Computed values

1. B$_3$Co$_4$Ni$_3$Pr$_2$ (P6/mmm, no. 191): GGA-PBE volume 12 Å³ per atom
2. orthorhombic BaBr2 (Pnma): SevenNet-0+D3(BJ) (machine-learned potential) volume 34 Å³ per atom [lab value: volume 33.90 Å³/atom (diffraction)]
3. GaInN$_2$ (P3m1, no. 156): optB88-vdW volume 14 Å³ per atom
4. anatase-type tin(IV) oxide (I4$_1$/amd, no. 141): vdW-DF volume 15 Å³ per atom [lab value: SnO2 (P42/mnm): volume 11.91 Å³/atom (diffraction)]
5. BaMg2Bi2 (P-3m1), +2.4% uniaxial strain along [0001]: PET-OMat-S (machine-learned potential) volume 36 Å³ per atom [lab value: unstrained BaMg2Bi2 (P-3m1): volume 33.63 Å³/atom (diffraction)]
6. T′-La2PdO4 (I4/mmm), at 4 GPa: GGA-PBE volume 15 Å³ per atom [lab value: La2PdO4 (I4/mmm) at ambient pressure: volume 14.82 Å³/atom (diffraction)]
7. Al$_4$AsP$_2$Sb (Pmm2, no. 25), (010) in-plane biaxial strain of -3%: PBE+D3(BJ) volume 22 Å³ per atom
8. La$_2$O$_6$TiY (P3m1, no. 156): GGA-PBEsol volume 14 Å³ per atom